GGA-PBE gives monoclinic Al2GaInO6 (Cm) a cell volume per atom of 11.2 Å³/atom. LDA gives gahnite (ZnAl2O4) a cell volume per atom of 9.1 Å³/atom. Experimentally, it has a volume of 9.46 Å³/atom (diffraction). LDA predicts that hexagonal ZnMgSe2 (P63mc) has a cell volume per atom of 24.0 Å³/atom. TPSS gives tetragonal AlGaSb2 (P-4m2) a cell volume per atom of 29.7 Å³/atom.